Calculated properties

Crystal & Space group & Method & Average volume per atom [A^3/atom] & measured \\
\hline
orthorhombic NbNiIr & Ama2 & r²SCAN & 14.3 & - \\
orthorhombic Rb₂PtSe₂ & Immm & r2SCAN+rVV10 & 28.8 & - \\
monoclinic ordered Hf₀.₅Zr₀.₅I₂ & P2/m & r2SCAN+rVV10 & 30.7 & - \\
hexagonal CaP & P6̄2m & r²SCAN & 24.1 & - \\
monoclinic NaOsTeO₆ & P2/c & r2SCAN+rVV10 & 12.9 & - \\
trigonal TlCu₃Se₂ & P3̄m1 & r2SCANh & 25.4 & - \\
cubic BaLa₂O₄ & Fd3̄m & r²SCAN & 20.6 & - \\
cubic CsAg & Pm3̄m & PBE & 46.5 & - \\
MnP-type CrAs & - & PBE & 15.5 & volume = 15.57 Å³/atom (diffraction) \\
rhombohedral MgBe₄CdAs₄ & R3m & HSE06 & 17.1 & - \\
monoclinic Ba₂P₂O₇ & C2/m & PBE & 17.1 & Ba2P2O7 (Pnma): volume = 16.33 Å³/atom (298 K, diffraction) \\
orthorhombic Ra₂PbO₄ & Pbam & r²SCAN & 19.1 & - \\
monoclinic Mn₂TaO₃F₃ & P2₁ & r2SCAN+U & 12.8 & - \\
trigonal CsTlWO₄ & P3m1 & HSEsol & 21.4 & - \\
orthorhombic Li₂CdGeO₄ & Pmn2₁ & r²SCAN & 11.6 & volume = 11.65 Å³/atom (diffraction) \\
NaLiCu2S2 & P-42m & HSE06 & 16.4 & - \\